Computed values

1. SrCu₃Sn₄O₁₂ in Im3̄: r²SCAN lattice constant a 7.708 Å, density 6.852 g/cm³, mean distance to the nearest neighbour 2.036 Å
2. Sc₂InO in R3̄m, 3 GPa: MS1 density of states within about 0.2 eV of the Fermi level 0.299 states/eV per atom, mean Fermi velocity 5.072 10⁵ m/s
3. Al₄Te₂SeS in R3m: HSE06+D3(BJ) bulk modulus 35 GPa
4. NbVO5 in Cc, +2% uniaxial strain along [010]: r²SCAN theoretical smallest direct gap 2.491 eV
5. Co₉AgCu₂ in P1̄, -1.5% equibiaxial strain in (001), other strain components zero: HSE06 net moment 1.49 μB/atom
6. Sn₂O₃H₂ in R3̄: G0W0+BSE reflectance at 589 nm 11.44 %, refractive index at 589 nm 2.022
7. Co₃Sn₂S₂ in R3̄m, (101̄0) biaxial strain, ε = -1.5%: PBEsol density of states within about 0.2 eV of the Fermi level 0.531 states/eV per atom, spin polarisation near the Fermi level 21.48 %, largest spin moment on one atom 0.334 μB, energy relative to the unstrained cell 5.287 meV/atom, mean in-plane stress, positive in tension -3.763 GPa; vs lab value: unstrained Co3Sn2S2 (rhombohedral shandite-type, kagome Co layers, R-3m): ordered moment = 0.32 μB (single crystal, for Co, 2 K, bulk magnetization)
8. LiRuSi₂O₆ in R3: CHGNet 0.3.0 (machine-learned potential) elastic constant C44 81.69 GPa, Poisson's ratio (Hill average) 0.322, longitudinal speed of sound in a polycrystal 8.079 km/s, transverse speed of sound in a polycrystal 4.144 km/s, elastic Debye temperature 672.2 K
9. CuAgIrBr₆ in R3, (0001) biaxial strain, ε = -2.4%: HSE06+D3(BJ) theoretical band gap 0.00 eV
10. HfNb2AlC2 in P63/mmc: PET-OMAD-S (machine-learned potential) elastic constant C44 138.2 GPa, Poisson's ratio (Hill average) 0.225, longitudinal speed of sound in a polycrystal 6.289 km/s, transverse speed of sound in a polycrystal 3.747 km/s, elastic Debye temperature 516.4 K
11. NbRuCu4 in F-43m: BLYP energy of formation 0.03 eV/atom
12. calcium titanate-type MgAl₂O₄, (001) biaxial strain, ε = +2.4%: PBEsol energy relative to the unstrained cell 13.03 meV/atom, mean in-plane stress, positive in tension 9.758 GPa
13. SrLaCuS₃ in Cmcm, uniaxial strain ∥ [010]: -1.6%: r²SCAN theoretical band gap 1.66 eV; vs lab value: unstrained SrLaCuS3 (alloy, Pnma): band gap = 1.86 eV (diffuse reflectance)
14. C8H4N2S2 in P21/c: evGW0@PBEsol theoretical band gap 5.19 eV
15. Mg₂Zn₂SSe₂Te in Amm2: PBEsol volume 24.8 Å³/atom
16. V5RuGe2 in P-4m2, -1.6% uniaxial strain along [100]: MACE-MPA-0 (machine-learned potential) energy relative to the unstrained cell 2.577 meV/atom, uniaxial stress, positive in tension -3.913 GPa
17. CdCoSe₂ in P4̄m2: LDA (remark: not the ground state) net moment 0.73 μB/atom
18. BeZn₃Se₄ in P4̄3m, uniaxial strain ∥ [001]: -3%: PBEsol hole mass (harmonic mean over directions) 0.322 m_e, energy relative to the unstrained cell 3.447 meV/atom, uniaxial stress, positive in tension -1.627 GPa
19. MgZnNa₄Si₂Se₈ in Amm2, 3 GPa: mBJ mean electron mass 0.38 m_e
20. La2Ni3MnGe4 in P-4m2: PET-OMat-S (machine-learned potential) energy of formation -0.65 eV/atom
21. UCr₂ in Fd3̄m: PBEsol+SOC density of states within about 0.2 eV of the Fermi level 1.696 states/eV per atom
22. Cu₂Sn₃ZnO₆ in P4mm: HSE06 theoretical band gap 0.00 eV
23. CaS₂ in Pna2₁: OFR2 volume 21.9 Å³/atom
24. Fe2CoPd in Cmmm, +1% biaxial strain in the (001) plane: PBEsol longest distance from Pd to its first shell of neighbours 3.200 Å, strain normal to the (001) plane -0.878 %
25. Pb₂HFBr₂ in P4̄m2: r²SCAN hole mass (harmonic mean over directions) 0.559 m_e
26. SnGa₄O₇ in Pc: PBEsol volume 14.0 Å³/atom
27. CaLaZn in I4mm, +0.8% uniaxial strain along [100]: r²SCAN density of states within about 0.2 eV of the Fermi level 0.869 states/eV per atom, mean Fermi velocity 2.799 10⁵ m/s, energy relative to the unstrained cell 0.351 meV/atom, uniaxial stress, positive in tension 0.377 GPa
28. YAgCuSn in F-43m: HSE12s theoretical band gap 0.00 eV
29. LiC₂O₂ in C2/m: r²SCAN theoretical smallest direct gap 2.885 eV
30. BaPbZr₂O₆ in Amm2: PBEsol mean electron mass 0.64 m_e
31. SnPt₂SSe₅ in P3m1, (0001) biaxial strain, ε = +2%: rev-vdW-DF2 volume 22.1 Å³/atom
32. CdFeRh₄Al₂ in P4/mmm: r²SCAN energy of formation -0.66 eV/atom